r2SCAN meta-GGA run on NaCuZrSe₃ [Pnma, no. 62] finished: r2SCAN gap without the coupling = 0.51 eV; vs experimental value: optical gap = 1.0 eV (at an unstated temperature, by diffuse reflectance, on a powder)